Computed values

Pb<sub>2</sub>CdS<sub>3</sub> (Immm) / LDA / formation energy -0.60 eV/atom
PtNi<sub>6</sub>Cu (P4/mmm) / OFR2 (remark: doubtful: it includes the strain energy of another functional's geometry) / formation energy -0.01 eV/atom
bismuth monotelluride (P6<sub>3</sub>/mmc) / WC (remark: doubtful) / density of states within about 0.2 eV of the Fermi level 0.633 states/eV per atom
CoPt3 (P4/mmm) / rSCAN / magnetic moment 0.81 μB/atom [lab value: Co0.25Pt0.75 (Pm-3m): saturation moment per atom = 0.7 μB]
Ag<sub>3</sub>NbSeTe<sub>3</sub> (R3m), Cm site ordering, fraction of unlike pairs = 50% / LDA (remark: doubtful: it includes the strain energy of another functional's geometry) / energy relative to the R3m order -0.015 meV/atom
krypton (P6<sub>3</sub>/mmc), +1% uniaxial deformation along [1-100] / r²SCAN+D3(BJ) / lowest optical phonon at the zone centre (negative if imaginary) 23.55 cm⁻¹
HfTiO4 (P-421m), +1% biaxial strain in the (001) plane / r2SCAN / volume 11.6 Å³/atom
LaAuGa (P6<sub>3</sub>/mmc) / PBEsol / lowest optical phonon at the zone centre (negative if imaginary) 56.89 cm⁻¹